As measured, CdPd3O4 (Pm-3n) has a volume of 11.83 Å³/atom (diffraction). Calculations on CdPd3O4 (Pm-3n) with r2SCAN meta-GGA yield a volume of 11.9 Å³ per atom.
In experiments on MnO (Fm-3m), the volume is 10.98 Å³/atom (diffraction). With r²SCAN+U, we obtain for MnO (No. 108) a volume of 14.9 Å³ per atom.
Calculations on Lu₅Ni₁₃ (No. 166) with DFT (PBE) yield a volume of 14.3 Å³ per atom.
With HSE06 hybrid DFT, we obtain for LuAgF₄ (No. 62) a volume of 13.0 Å³ per atom.
With r2SCAN meta-GGA, we obtain for Gd₂ZnSi₃ (No. 194) a volume of 19.4 Å³ per atom.
With DFT (PBE), we obtain for NaNdSe₂ (No. 227) a volume of 27.8 Å³ per atom.
With DFT (PBEsol), we obtain for RbSbO₂ (No. 15) a volume of 20.8 Å³ per atom.
Calculations on YScSe₃ (No. 62) with r²SCAN+rVV10 yield a volume of 23.2 Å³ per atom.